Computed values

Calculations on AsBrS (P2_1/m) with HSE06+D3 yield a volume of 26.2 Å³ per atom.
With AM05, we obtain for TiMoGe2Si2 (Amm2) a volume of 14.3 Å³ per atom.
Calculations on BaCu2Ge2La (P4mm) with HSE06 yield a volume of 23.9 Å³ per atom.
With PBEsol, we obtain for CoMo2RuW (Fmm2) a volume of 14.1 Å³ per atom.
With optB86b-vdW, we obtain for O4SiTi (Pnc2) a volume of 9.0 Å³ per atom.
With PBEsol, we obtain for Al4AsSb3 (Amm2) a volume of 27.5 Å³ per atom.
Calculations on HfTaGaC (P-3m1) with r2SCAN yield a volume of 15.1 Å³ per atom.
Calculations on Ag2CrInO4 (C2/m) with HISS (remark: not the ground state) yield a volume of 13.2 Å³ per atom.
Calculations on AlB2-type B2Zr with MS1 yield a volume of 10.2 Å³ per atom. In the lab, it shows a volume of 10.18 Å³/atom (diffraction).
With r²SCAN+D3(BJ)-ATM, we obtain for MgSe2Zn (Pmc2_1) a volume of 24.2 Å³ per atom.
With PBEsol, we obtain for Li2S4SiZn (Pmn2_1) a volume of 19.0 Å³ per atom.
With MACE-MPA-0 (machine-learned potential), we obtain for AgGa2LaZn (F222) a volume of 20.9 Å³ per atom.
With r2SCAN, we obtain for NbTa2V2 (Amm2) a volume of 16.2 Å³ per atom.
With MACE-MPA-0+D3(BJ) (machine-learned potential), we obtain for Cl3K (R-3m) a volume of 40.9 Å³ per atom.
Calculations on Au4CsP2Rb (I-4m2) with LDA yield a volume of 30.5 Å³ per atom.
With LDA, we obtain for Ta4Ti (R-3m) (-2.4% biaxial strain in the (0001) plane) a volume of 16.7 Å³ per atom.
With PET-OMAD-S (machine-learned potential), we obtain for B1 BaTe a volume of 41.9 Å³ per atom. As measured, it has a volume of 42.62 Å³/atom (diffraction).
With PBEsol, we obtain for CuPS3 (P4_2/mnm) (at 8 GPa) a volume of 16.8 Å³ per atom.
Calculations on As3Hf2Sn (P-4m2) with BEEF-vdW yield a volume of 20.5 Å³ per atom.
With HSE06, we obtain for Cl6Fr2GaTl (Fm-3m) a volume of 32.9 Å³ per atom.
Calculations on AuPbAs (P3m1) with r²SCAN+rVV10 yield a volume of 24.0 Å³ per atom.
Calculations on IrPt2Si3 (P4/mmm) with r2SCAN yield a volume of 13.9 Å³ per atom.
Calculations on SeZr (P6_3/mmc) with PET-OMat-S (machine-learned potential) yield a volume of 20.0 Å³ per atom.
Calculations on Co2RhTi (P4/mmm) with SOGGA11 yield a volume of 12.8 Å³ per atom.
With r2SCAN, we obtain for TaTiSi2 (Pmn21) a volume of 14.9 Å³ per atom.
Calculations on Ge2Mo5Ti (P-4m2) with optB88-vdW yield a volume of 15.4 Å³ per atom.
Calculations on SnTa (P2_13) with HSE06 yield a volume of 19.8 Å³ per atom.
Calculations on Mo3Sb (Pm-3n) with PET-OMat-S (machine-learned potential) yield a volume of 16.7 Å³ per atom.
With LDA, we obtain for Ag2CdPbTe4 (I-42m) a volume of 32.9 Å³ per atom.
With r2SCAN, we obtain for AgGa2Hf (P4/mmm) a volume of 17.1 Å³ per atom.
With r2SCAN, we obtain for CrFeMn2Ti2 (C2/m) (remark: doubtful) a volume of 13.5 Å³ per atom.
Calculations on CdMgTe4Zn2 (R3m) with MACE-MPA-0 (machine-learned potential) yield a volume of 32.7 Å³ per atom.